According to DFT-PBE, ordered Ga₀.₅Al₀.₅N (Pmn2₁) (-2.4% uniaxial strain parallel to [100]) has a cell parameter a of 3.096 Å, a cell length b of 5.534 Å, a cell length c of 5.156 Å, a mass per unit volume of 4.689 g cm⁻³, an average nearest-neighbor distance of 1.907 Å and a minimum first-shell distance around Al of 1.893 Å.
According to DFT-r2SCAN, Hf3ZrN2 (Amm2) (at 20 GPa) has a volume of 14.2 A^3/atom.
As measured, TiCu (P4/mmm) at ambient pressure has a volume of 14.08 Å³/atom (diffraction). At the MACE-MPA-0 (machine-learned potential) level, the Ti-Cu compound TiCu (P6̄m2) (at a pressure of 1.5 GPa) shows a volume of 14.4 A^3/atom.
Experiment gives unstrained CdS (hexagonal, P63mc) a density of 4.82 g/cm³ (298 K). Experiment gives unstrained CdS (wurtzite, P63mc) a = 4.135, c = 6.749 Å (298 K). At the DFT-PBE level, wurtzite cadmium sulfide (-1.6% equibiaxial strain in (0001)) shows a cell parameter a of 4.133 Å, a cell length c of 6.931 Å, a mass per unit volume of 4.679 g cm⁻³, an average nearest-neighbor distance of 2.551 Å, a minimum first-shell distance around S of 2.551 Å and a maximum first-shell bond length around sulfur of 2.564 Å.
At the PBE+D3(BJ) level, ordered W₀.₂₅Mo₀.₇₅S₂ (P6̄m2) (-1% equibiaxial strain in (0001)) shows a volume of 17.1 A^3/atom.
According to PET-OMAD-S (machine-learned potential), ScIn3N4 (Pm-3m) has a ΔHf of -0.36 eV/atom.
When NiSi2 (Fm-3m) is measured, the formation enthalpy is -94.2 kJ/mol, or -0.325 eV/atom (298 K). At the SevenNet-l3i5 (machine-learned potential) level, nickel disilicide (I4/mmm) (remark: doubtful: it relaxed to a cell whose proportions differ from the given one's by over 8%) shows a ΔHf of -0.06 eV/atom.
According to DFT-PBE, delafossite copper aluminum oxide (R3̄m) (-1.2% equibiaxial strain in (0001)) has an ε⊥ (normal to the (0001) plane) of 0.370 %.
At the PBE+U level, Mg6CuMnO8 (P4/mmm) shows a volume of 9.8 A^3/atom.
According to DFT-r2SCAN, the Li-Pd compound Li₃Pd (I4/mmm) has a DOS within ~0.2 eV of EF of 0.271 states/eV per atom.
According to DFT-PBEsol, ordered Ba₀.₅Sr₀.₅ZrO₃ (R3m) (+1.5% equibiaxial strain in (0001)) has a cell parameter a of 5.966 Å, a cell length c of 14.27 Å, a mass per unit volume of 5.703 g cm⁻³, an average nearest-neighbor distance of 2.224 Å, a minimum first-shell distance around Zr of 2.073 Å and a maximum first-shell bond length around zirconium of 2.113 Å.
At the SCC-DFTB (tight binding) level, silver (Fm3̄m) (at a pressure of 3 GPa) shows a DOS within ~0.2 eV of EF of 0.330 states/eV per atom and a mean Fermi velocity ⟨vF⟩ of 11.82 10⁵ m/s.
At the DFT-PBEsol level, the Fe-Mn-Pt-Ni compound Fe₃MnPtNi (P4mm) (remark: doubtful) shows a magnetic moment of 1.01 μB per atom.
At the DFT-PBEsol level, SnGe₂CO₈ (Cmm2) shows a ΔHf of -1.22 eV/atom.
At the GW (G0W0 from PBE) level, GaAlNP (Cm) shows a theoretical Eg (direct) of 0.950 eV.
At the DFT-PBEsol level, clinoenstatite (magnesium metasilicate) shows an electron effective mass m* of 0.42 m₀.
According to DFT-PBEsol, BiMn₂SbO₆ (R3) (+2.25% equibiaxial strain in (0001)) has an ε⊥ (normal to the (0001) plane) of -1.750 %.
According to MACE-MPA-0+D3(BJ) (machine-learned potential), In₃P₂As (Cc) has a volume of 26.7 A^3/atom.
Experiment gives SrTiO3 (Pm-3m) a highest zone-centre phonon of 544 cm⁻¹ (cubic perovskite, single crystal, 300 K, infrared ellipsometry). At the DFT-r2SCAN level, tausonite (strontium titanate) (remark: without LO-TO splitting) shows a highest-frequency Γ mode without LO–TO splitting of 533 cm-1.
At the HSE06@PBE level, ordered MgSe₀.₂₅Te₀.₇₅ (P3m1) (+1% equibiaxial strain in (0001)) shows a theoretical band gap of 2.72 eV.
According to optB88-vdW, Nb₃TaCN₃ (Pmm2) (remark: doubtful: it includes the strain energy of another functional's geometry) has a ΔHf of -1.08 eV/atom.
According to r²SCAN+rVV10, LaFe4P12 (Im-3) (+0.75% biaxial strain in the (001) plane) has an average in-plane normal stress (+ tensile, − compressive) of 2.871 GPa.
According to MACE-MPA-0 (machine-learned potential), SnGe (F-43m) has a B0 of 52 GPa.
According to DFT-PBE, ZrCoP (F-43m) has a c44 of 75.65 GPa, a VRH Poisson's ratio of 0.290, a vL (polycrystal) of 6.521 km s⁻¹, a transverse sound velocity vt of the polycrystalline aggregate of 3.547 km s⁻¹ and a Debye temperature ΘD from the average sound velocity of 473.1 K.
Experimentally, GaAlO3 (alloy, R-3c) has a band gap of 6.45 eV (film, XPS energy-loss onset). According to GW (G0W0 from PBE), GaAlO₃ (gallium aluminum oxide) (R3c) has a theoretical band gap of 5.73 eV.
According to DFT-PBEsol, ordered BaZr₀.₅Ti₀.₅O₃ (P4/mmm) (uniaxially strained by +3% along [001], zero transverse strain) (remark: doubtful) has an electron effective mass m* of 0.67 m₀.
According to DFT-PBEsol, Hf₂PdPtGeSi (Pmm2) has a hole effective mass mh* harmonically averaged over directions of 0.436 m₀.
According to DFT-r2SCAN, InB₂N₂P (P3m1) has a hole effective mass mh* harmonically averaged over directions of 0.320 m₀.
At the DFT-HSE06 level, Sb2Se2Te (R3m) (+2% biaxial strain in the (0001) plane, other dimensions held) (remark: doubtful: the step to a band edge, which was taken from another method's bands, may not hold here) shows a theoretical Eg (direct) of 0.295 eV.
According to PET-OMAD-S (machine-learned potential), Li6MgCl8 (Fm-3m) (-2.25% biaxial strain in the (110) plane) has a volume of 17.0 A^3/atom.
Measurements on unstrained SnO2 (cassiterite, P42/mnm) find a static permittivity of 14 (natural mineral grains). At the PBE+D3(BJ) level, tin dioxide (P6₃mc) (+4.5% equibiaxial strain in (0001)) (remark: doubtful) shows a total (electronic + ionic) dielectric constant of 12.8.
At the MACE-MPA-0 (machine-learned potential) level, MoNiSi (molybdenum nickel silicide) (F4̄3m) shows a volume of 14.6 A^3/atom.